We ran B3PW91 on Bi2CrAlO6 in R3 and found that its largest spin moment on one atom is 2.814 μB. When Be$_{5}$NbO$_{6}$ in C2/m is calculated with PBEsol, the volume is 7.6 Å³ per atom. When CoNiAgIr in Pmm2 (+1% uniaxial strain along [010]) is calculated with LDA, the magnetic moment is 0.64 μB per atom. When YbIn$_{2}$Sb$_{2}$ in P$\bar{3}$m1 is calculated with PBEsol, the volume is 29.6 Å³ per atom. We ran PET-MAD-S 1.6 (machine-learned potential) on NaTaN$_{2}$ in I$\bar{4}$2d and found that its volume is 15.8 Å³ per atom. When Nb$_{2}$Pt in I4/mcm (constrained to the Nb$_{2}$Co lattice) is calculated with r2SCAN, the resistivity times mean free path, ρλ (along c) is 9.926 10⁻¹⁶ Ω m². We ran PBEsol on LaNbGe in P4/nmm (remark: without LO-TO splitting) and found that its highest zone-center phonon is 248 cm⁻¹. When ordered In$_{0.75}$Al$_{0.25}$P in R3m (constrained to the In$_{3}$AlAs$_{4}$ lattice) is calculated with MS-PBEl, the calculated band gap is 0.75 eV. Measurements on In0.75Al0.25P (alloy, P63mc) find a band gap of 2.05 eV (nanostructure, 300 K, cathodoluminescence). When RbNaAsH in P3m1 is calculated with PET-OMat-S (machine-learned potential), the lowest optical phonon at the zone centre (negative if imaginary) is 54.89 cm⁻¹. When LaYO4 in Cm is calculated with r2SCAN, the electron effective mass is 1.28 electron masses. We ran r2SCAN+D3(BJ) on ordered Zr$_{0.5}$Ti$_{0.5}$Te$_{2}$ in P2/m (ε_[001] = -3%, uniaxial) (remark: doubtful) and found that its density of states within about 0.2 eV of the Fermi level is 0.305 states/eV per atom. When beta-magnesium pyrovanadate (ε_[100] = +1.6%, uniaxial) is calculated with PBEsol (remark: without LO-TO splitting), the highest zone-center phonon is 1017 cm⁻¹.